DFT results

Q: What does PET-MAD-S 1.6 (machine-learned potential) give for Al₄Pd₅Mg (No. 123)?
A: The average volume per atom is 15 Å3/atom.

Task: estimate the DFT (r2SCAN) result for Ag4Zn4InGa3 (P3m1).
Answer: average volume per atom 17 Å3/atom

Q: What does hybrid DFT (HSE06) give for Cu₅Mo (No. 155) (remark: doubtful)?
A: The average volume per atom is 13 Å3/atom.

Q: What does PET-OMAD-S (machine-learned potential) give for PtIrCaSi₂ (No. 129)?
A: The average volume per atom is 17 Å3/atom.

Task: estimate the vdW-DF-C09 result for SbH₄I (No. 129).
Answer: average volume per atom 16 Å3/atom

Q: What does DFT (r2SCAN) give for Zr₅C₄N (No. 71)?
A: The average volume per atom is 13 Å3/atom.

Task: estimate the DFT (PBEsol) result for CGeSi3 (Imm2).
Answer: average volume per atom 16 Å3/atom

Q: What does PET-OMat-S (machine-learned potential) give for MoCr₂WZr₂ (No. 12)?
A: The average volume per atom is 17 Å3/atom.

Q: What does DFT (PBEsol) give for MgZn2Al2 (I4/mmm)?
A: The average volume per atom is 17 Å3/atom.

Task: estimate the vdW-DF3-opt1 result for CoFe₂Mn₂ (No. 166).
Answer: average volume per atom 10 Å3/atom

Task: estimate the PET-MAD-S 1.6+D3(BJ) (machine-learned potential) result for Rb2PdBrCl2I (Amm2).
Answer: average volume per atom 34 Å3/atom

Task: estimate the DFT (PBEsol) result for TiAuAl (F-43m).
Answer: average volume per atom 18 Å3/atom

Task: estimate the DFT (PBEsol) result for Sn₄In₄Ru₃Mn (No. 75).
Answer: average volume per atom 20 Å3/atom

Task: estimate the DFT (r2SCAN) result for Ni₂Fe₄Pd (No. 2).
Answer: average volume per atom 12 Å3/atom

Q: What does DFT (r2SCAN) give for kotulskite (palladium monotelluride) (No. 194)?
A: The average volume per atom is 22 Å3/atom.
In experiments on it, the volume is 21.17 Å³/atom (diffraction).

Q: What does hybrid DFT (HSE06) give for Na₅PO₄Te (No. 129)?
A: The average volume per atom is 19 Å3/atom.